First-principles data

GGA-PBEsol run on Au3AgLi4S4 (space group C2/m) finished: volume = 18.6 Å³/atom
GGA-PBEsol run on AuK4ICl2 (space group P2/m) finished: static dielectric constant = 6.0
GFN1-xTB (tight binding) run on Al3BP2As2 (space group Pmm2) finished: bulk modulus = 83 GPa
GGA-PBEsol run on Ga3AgSc2 (space group P3m1) (remark: without LO-TO splitting) finished: highest zone-center phonon frequency = 241 cm-1
SCAN+rVV10 run on La3InO (space group P4/mmm) finished: theoretical band gap = 0.00 eV; vs experiment: La3InO (perovskite, Pm-3m): band gap 0 eV (a metal, no gap)
r²SCAN run on Li2NaSe8S (space group Imm2) (remark: doubtful: the cell and its end members may not have kept one structure) finished: energy of mixing from NaLi2Se9 and NaLi2S9 in the Imm2 structure = 16.23 meV/atom
PET-OMAD-S (machine-learned potential) run on RhTiSi (space group P6_3/mmc) finished: bulk modulus = 187 GPa
GGA-PBEsol run on beta-Ga2O3 (space group C2/m), -1% uniaxial strain along [010] finished: energy relative to the unstrained cell = 0.888 meV/atom, uniaxial stress, positive in tension = -2.697 GPa
mBEEF run on Al2RuTi3 (space group P4/mmm) finished: density of states within about 0.4 eV of the Fermi level = 0.807 states/eV per atom
WC run on YZnNiGe2 (space group I-4m2) (remark: doubtful: it includes the strain energy of another functional's geometry) finished: formation energy = -0.58 eV/atom
GGA-PBEsol run on Al2InLaN4 (space group I-4) finished: shear modulus (Hill average) = 39.16 GPa, Young's modulus (Hill average) = 106.1 GPa, elastic constant C11 = 237.7 GPa, elastic constant C12 = 111.8 GPa, elastic constant C13 = 133.1 GPa
GGA-PBEsol run on wurtzite CdSe (space group P6_3mc), at a pressure of 8 GPa (remark: without LO-TO splitting) finished: highest zone-center phonon frequency = 225 cm-1
PET-MAD-S 1.6 (machine-learned potential) run on NaCsH2I4 (space group I422) finished: volume = 36.7 Å³/atom
HSE run on ZnGePAs (space group R3m) finished: formation energy = -0.21 eV/atom
r²SCAN run on Zr3N2 (space group R-3m) finished: volume = 14.6 Å³/atom
r2SCAN+rVV10 run on HgSnSeTe (space group P-6m2) (remark: without LO-TO splitting) finished: highest zone-center phonon frequency = 148 cm-1
GGA-PBEsol run on SnAgY2 (space group Amm2) finished: phonon-limited resistivity at 300 K = 52.6 μΩ cm
HSE06+D3 run on SiSSe (space group Ima2), (010) biaxial strain, ε = -1% finished: lowest optical phonon at the zone centre (negative if imaginary) = 52.88 cm⁻¹
GGA-PBEsol run on rock-salt BaTe (space group Fm-3m), at 1 GPa finished: volume = 40.8 Å³/atom; vs experiment: BaTe (Fm-3m) at ambient pressure: volume 42.62 Å³/atom (diffraction)
r²SCAN run on AlScN2 (space group I4_1/amd), (001) biaxial strain, ε = +0.75% finished: volume = 10.1 Å³/atom
GGA-PBEsol run on AuKH2 (space group Immm) finished: lowest optical phonon at the zone centre (negative if imaginary) = -46.63 cm⁻¹
DFT-LDA run on BiTe3 (space group P4/mmm) finished: volume = 31.1 Å³/atom
MACE-MPA-0 (machine-learned potential) run on V3Al (space group Pm-3n), +0.75% uniaxial strain along [110] finished: volume = 13.9 Å³/atom
HISS run on MgPb4S5 (space group R-3m), at a pressure of 0.5 GPa finished: theoretical band gap = 0.88 eV